Simulation summary

When Mg3Cd3SeTe5 (P3m1) (+3.6% biaxial strain in the (10-10) plane) is calculated with DFT (PBEsol), the me* is 0.11 m₀.
When PdPtGe2 (Pmc2_1) is calculated with DFT (PBEsol), the volumetric mass density is 11.58 g/cm³, the average nearest-neighbor distance is 2.485 angstrom, the unit-cell parameter a is 3.644 angstrom, the cell parameter along the b axis is 6.138 angstrom, the c-axis length is 5.728 angstrom and the smallest separation between any platinum atom and another atom is 2.476 angstrom.
When NaLiS2 (P63/mmc) is calculated with WC, the lowest zone-center optical phonon frequency (negative if imaginary) is -25.82 1/cm.
When an atomically thin sheet of Mo2TiS3Se3 is calculated with GFN1-xTB (tight binding), the DOS near EF (about ±0.2 eV) is 1.061 states/eV per atom.
When Sn2SiGe3 (P3m1) (+1.5% biaxial strain in the (0001) plane) is calculated with DFT (PBEsol), the volume is 26.7 A^3/atom.
We ran DFT (PBEsol) on CsPbIClBr (Pmmm) and found that its volume is 41.7 A^3/atom.
We ran PET-OMat-S (machine-learned potential) on InGaTe3 (P6_3/mmc) and found that its stiffness matrix element C11 is 47.69 GPa, its stiffness matrix element C12 is 47.18 GPa, its stiffness matrix element C13 is 24.64 GPa, its stiffness matrix element C33 is 52.74 GPa and its stiffness matrix element C44 is 5.38 GPa.
When cubic BaCl2 (Fm-3m) (-1.5% uniaxial strain along [001]) is calculated with DFT-LDA, the reciprocal of the direction-averaged inverse hole effective mass is 1.015 m₀, the strain energy Es is 1.043 meV atom⁻¹ and the applied uniaxial stress (σ > 0 for tension) is -0.708 GPa.
When TaWMo2 (P2/m) (-1% biaxial strain in the (001) plane) is calculated with PBEsol+SOC, the DOS near EF (about ±0.2 eV) is 0.419 states/eV per atom and the mean Fermi velocity ⟨vF⟩ is 7.216 10⁵ m/s.
We ran DFT (PBE) on TiBiSc2O6 (R3) and found that its net magnetic moment μ is 0.10 Bohr magnetons per atom.
We ran DFT (PBEsol) on ScInSi2O7 (C2) (-1% biaxial strain in the (001) plane) and found that its unit-cell parameter a is 6.505 angstrom, its cell parameter along the b axis is 8.496 angstrom, its c-axis length is 4.761 angstrom, its volumetric mass density is 4.236 g/cm³, its average nearest-neighbor distance is 1.717 angstrom and its minimum distance from Sc to its nearest neighbors is 2.072 angstrom.
We ran PET-OMat-S+D3(BJ) (machine-learned potential) on CuBiSCl2 (Cmcm) (+2% uniaxial strain along [100]) and found that its volume is 21.3 A^3/atom. Experiment gives unstrained CuBiSCl2 (Cmcm) a volume of 21.81 Å³/atom (diffraction).
When LaYLu2O6 (Pm) (+1% uniaxial strain along [100]) is calculated with HSE06@PBE, the calculated band gap is 5.36 eV.
We ran vdW-DF-cx on AuCu3Sn4 (P2/m) (+3% uniaxial strain along [100]) and found that its strain energy Es is 6.093 meV atom⁻¹ and its applied uniaxial stress (σ > 0 for tension) is 3.218 GPa.
When Li4CaMgSn2 (R-3m) is calculated with vdW-DF-cx, the volume is 19.9 A^3/atom.
We ran PBE+D3(BJ) on Mo2SSe2Te (P3m1) (+0.75% biaxial strain in the (0001) plane) and found that its volume is 20.3 A^3/atom.
We ran PBEsol+D3 on zinc-blende GaN (F-43m) and found that its volume is 11.4 A^3/atom. In the lab, GaN (P63mc) shows a volume of 11.52 Å³/atom (diffraction).
We ran r2SCAN meta-GGA on IrInAs (F-43m) and found that its DOS near EF (about ±0.2 eV) is 0.498 states/eV per atom and its mean Fermi velocity ⟨vF⟩ is 6.207 10⁵ m/s.
We ran MACE-MPA-0 (machine-learned potential) on PbTiO2Se (P4/mmm) and found that its bulk modulus is 99 GPa.
When InCu2GaO4 (P-3m1) is calculated with DFT (PBEsol), the volumetric mass density is 6.338 g/cm³, the average nearest-neighbor distance is 1.899 angstrom, the unit-cell parameter a is 3.137 angstrom, the c-axis length is 11.54 angstrom and the avg. NN distance at the In site (6 neighbors) is 2.146 angstrom.
We ran DFT (PBEsol) on Ag3Sn (I4/mmm) (remark: doubtful) and found that its DOS near EF (about ±0.2 eV) is 0.244 states/eV per atom and its mean Fermi velocity ⟨vF⟩ is 9.808 10⁵ m/s.
We ran HSE06@PBE on LiInBr2I2 (P2/m) (+1% biaxial strain in the (100) plane) and found that its calculated band gap is 2.30 eV.
We ran r2SCAN meta-GGA on SrPbTi2O6 (I-42m) and found that its calculated band gap is 2.26 eV. In experiments on Pb0.5Sr0.5TiO3 (alloy), the optical gap is 3.55 eV (film).
We ran DFT-LDA on Zr2Au2In (P4/mbm) and found that its DOS near EF (about ±0.2 eV) is 0.606 states/eV per atom.
When CsCl-type RuAl (+1.6% uniaxial strain along [001]) is calculated with r2SCAN+rVV10, the DOS near EF (about ±0.2 eV) is 0.757 states/eV per atom, the mean Fermi velocity ⟨vF⟩ is 5.789 10⁵ m/s, the strain energy Es is 2.658 meV atom⁻¹ and the applied uniaxial stress (σ > 0 for tension) is 4.006 GPa.
When MnCoPt3Ni3 (P4mm) is calculated with r2SCAN meta-GGA, the net magnetic moment μ is 1.14 Bohr magnetons per atom.
We ran revPBE+D3(BJ) on Mg2CdZnO4 (Pm) (+1.6% biaxial strain in the (001) plane) and found that its me* is 0.25 m₀.
We ran revPBE+D3(BJ) on θ-Al2O3 (C2/m) and found that its volume is 9.3 A^3/atom. When Al2O3 (C2/m) is measured, the volume is 9.37 Å³/atom (diffraction).
When Ba2HfS4 (I4/mmm) (-1.5% biaxial strain in the (100) plane) is calculated with PET-MAD-S 1.6 (machine-learned potential), the volume is 26.9 A^3/atom.
When ZnCdSeTe (P3m1) (+1% biaxial strain in the (11-20) plane) is calculated with PET-OMAD-S (machine-learned potential), the strain energy Es is 1.403 meV atom⁻¹ and the mean in-plane normal stress in the tension-positive convention is 0.807 GPa.
We ran PBE+D3(BJ) on W2Mo2S5Se3 (Pm) (+2.4% uniaxial strain along [100]) and found that its calculated direct band gap is 1.306 eV.
We ran r2SCAN meta-GGA on Li2TaOsO6 (R3) and found that its net magnetic moment μ is 0.30 Bohr magnetons per atom.